Q: What does r²SCAN give for tetragonal CsRbBr2F2 (I4mm, tetragonal) (remark: without LO-TO splitting)?
A: The highest zone-center phonon is 282 cm⁻¹.

Q: What does DD-r²SCANH+SOC give for palmierite-type Ba3V2O8?
A: The calculated band gap is 6.7 eV.
Measurements on it find a band gap of 3.8 eV (powder, diffuse reflectance).

Q: What does PET-MAD-S 1.6 (machine-learned potential) give for rhombohedral In6AlAs6Sb (R3m, rhombohedral) (remark: without LO-TO splitting)?
A: The highest zone-center phonon is 323 cm⁻¹.

Task: estimate the SevenNet-l3i5 (machine-learned potential) result for 15R-SiC (+1.6% axial strain along [11-20] at fixed cross-section).
Answer: lowest optical phonon at the zone centre (negative if imaginary) 141.1 cm⁻¹

Task: estimate the PBEsol result for cubic Mg3Ca (Pm-3m, cubic).
Answer: density of states within about 0.2 eV of the Fermi level 0.638 states/eV per atom, shear modulus (Hill average) 17.16 GPa, Young's modulus (Hill average) 43.43 GPa, elastic constant C11 41.82 GPa, elastic constant C12 25.46 GPa and elastic constant C44 28.03 GPa

Q: What does PBEsol give for TaNbBi2 (Pmm2) (+2% biaxial strain in the (010) plane) (remark: doubtful: it relaxed to a cell whose proportions differ from the given one's by over 8%; without LO-TO splitting)?
A: The highest zone-center phonon is 210 cm⁻¹.

Task: estimate the AM05 result for monoclinic MgSnPbAs2 (Cm, monoclinic) (remark: doubtful: it includes the strain energy of another functional's geometry).
Answer: energy of mixing from MgSn2As2 and MgPb2As2 in the R-3m structure 5.681 meV/atom

Q: What does PBEsol give for cubic BeZn3S4 (P-43m, cubic)?
A: The static dielectric constant is 9.

Q: What does vdW-DF2 give for trigonal TiMoSi2C4 (P3m1, trigonal) (P = 12 GPa)?
A: The calculated band gap is 0.0 eV.

Q: What does HSE06 give for orthorhombic Cd3STe2 (Imm2, orthorhombic) ((001) plane strained biaxially by -1%)?
A: The lowest optical phonon at the zone centre (negative if imaginary) is 38.02 cm⁻¹.

Task: estimate the r²SCAN result for orthorhombic Hg2ZnSe3 (Imm2, orthorhombic) (remark: doubtful: differences from other cells or methods may come from unequal k-meshes, smearings or other settings).
Answer: highest zone-centre vibration of the computed cell 207.2 cm⁻¹

Q: What does PBEsol give for tetragonal Sc6ZnGeN8 (P-42m, tetragonal)?
A: The shear modulus (Hill average) is 43.13 GPa, the Young's modulus (Hill average) is 118.0 GPa, the elastic constant C11 is 186.4 GPa, the elastic constant C12 is 130.3 GPa and the elastic constant C13 is 133.5 GPa.

Q: What does SevenNet-l3i5 (machine-learned potential) give for orthorhombic In5NP3As (Imm2, orthorhombic) (under uniaxial strain of -3% in the [100] direction)?
A: The volume is 24 Å³ per atom.

Q: What does r²SCAN give for tetragonal InPS4 (I-4, tetragonal) (under uniaxial strain of +0.5% in the [001] direction)?
A: The energy relative to the unstrained cell is 0.028 meV/atom and the uniaxial stress, positive in tension is 0.072 GPa.

Q: What does r²SCAN give for orthorhombic Sr2CdSe3 (Immm, orthorhombic)?
A: The volume is 28 Å³ per atom.

Task: estimate the LDA result for rhombohedral Nb2V3Al (R-3m, rhombohedral).
Answer: volume 15 Å³ per atom

Task: estimate the MS0 result for tetragonal BeAg2SnS4 (I-42m, tetragonal).
Answer: calculated band gap 0.7 eV

Q: What does r²SCAN give for orthorhombic HfTaZn (Ima2, orthorhombic)?
A: The density of states within about 0.2 eV of the Fermi level is 0.746 states/eV per atom, the Drude plasma energy (mean over directions) is 3.396 eV and the resistivity times mean free path, ρλ (mean over directions) is 15.05 10⁻¹⁶ Ω m².

Task: estimate the PBEsol result for Ba4Li3AgP4 (Imm2).
Answer: formation energy -0.9 eV per atom

Task: estimate the r²SCAN result for cubic Ti3MgC (Pm-3m, cubic).
Answer: calculated band gap 0.0 eV

Task: estimate the PET-OMat-S (machine-learned potential) result for orthorhombic Ir6Cd3Al2Ga (Cmmm, orthorhombic).
Answer: formation energy -0.3 eV per atom

Task: estimate the r²SCAN result for K2BaMo2O8 (R-3m) (+2% uniaxial strain along [1-100]) (remark: without LO-TO splitting).
Answer: highest zone-center phonon 919 cm⁻¹

Q: What does PBEsol+U give for hexagonal BaPdO3 (P63mc, hexagonal)?
A: The elastic constant C44 is 11.82 GPa, the highest zone-centre vibration of the computed cell is 600.3 cm⁻¹, the Poisson's ratio (Hill average) is 0.321, the longitudinal speed of sound in a polycrystal is 4.040 km/s, the transverse speed of sound in a polycrystal is 2.072 km/s and the elastic Debye temperature is 281.4 K.

Q: What does PBEsol give for rhombohedral ordered AlP0.6As0.4 (R3m, rhombohedral) ((0001) plane strained biaxially by -2.4%)?
A: The lowest optical phonon at the zone centre (negative if imaginary) is 52.81 cm⁻¹, the mean lattice thermal conductivity at 300 K is 39.54 W/(m K), the lattice thermal conductivity across the c axis at 300 K is 45.36 W/(m K) and the mean lattice thermal conductivity at 300 K with a single isotope of each element is 39.54 W/(m K).